Simulation summary

| crystal | space group | case | functional | remark | result | experiment |
|---|---|---|---|---|---|---|
| In5AlN6 | P-4m2 | +1.5% biaxial strain in the (001) plane | PBEsol | - | average volume per atom 14.6 Å3/atom | - |
| Zr4CoIr3Sb4 | P-43m | on the lattice of Ti4CoIr3Sb4 | PBEsol | - | calculated band-gap energy 1.32 eV | - |
| tetragonal KNaPbN₂ | #115 | - | PBE | - | formation energy from the elements 0.54 eV per atom | - |
| K2AuAs | Cmcm | +2% biaxial strain in the (001) plane | PBEsol | - | average volume per atom 29.5 Å3/atom | - |
| Cu2TaNbO6 | R3 | - | PBE0 | - | calculated minimum direct band gap 2.352 eV | - |
| monoclinic Sn₃S₄Se₂ | #8 | -2.25% equibiaxial strain in (001), other strain components zero | PBE+D3(BJ) | - | nearest-neighbor distance averaged over all atoms 2.591 Å; minimum distance from Se to its nearest neighbors 2.663 Å; maximum distance from Se to its first-shell neighbors 2.685 Å | - |
| rhombohedral GeSi₄C₅ | #160 | - | PBE | - | reciprocal of the direction-averaged inverse hole effective mass 0.593 m_0 | - |
| trigonal Ge₂Pb₅C₅ | #156 | at p = 1 GPa | r²SCAN | - | calculated band-gap energy 0.00 eV | - |
| rhombohedral GeSi₅N₈ | #166 | - | GFN1-xTB (tight binding) | - | calculated minimum direct band gap 2.217 eV | - |
| tetragonal TeMoO₆ | #127 | at p = 15 GPa | LDA | doubtful | reciprocal of the direction-averaged inverse hole effective mass 1.767 m_0 | - |
| Hg2ZnTe3 | Imm2 | -0.75% uniaxial strain along [100] | MACE-MPA-0 (machine-learned potential) | - | strain energy 0.262 meV per atom; σ (uniaxial, tension positive) -0.325 GPa | - |
| tetragonal Ba₂SrTi₃O₉ | #99 | - | PBE | - | electron effective mass m* 0.64 m_0 | - |
| Cs2SrV4O12 | P4/mmm | +3% uniaxial strain along [001] | r²SCAN | - | average volume per atom 18.9 Å3/atom | unstrained Cs2SrV4O12 (P4/mmm): volume = 18.41 Å³/atom (diffraction) |
| tetragonal NaAgSe | #129 | biaxially strained by +0.75% in the (001) plane | LDA | without LO-TO splitting | highest Γ-point phonon frequency 182 cm^-1 | - |
| Mg2PCl | R3m | - | PBEsol | - | calculated band-gap energy 0.21 eV | - |
| hexagonal diamond Si | #194 | +2.4% [0001] uniaxial strain | PBEsol | - | electron effective mass m* 0.27 m_0 | unstrained Si (phase not stated): electron mass = 0.19 m_e (smallest effective mass) |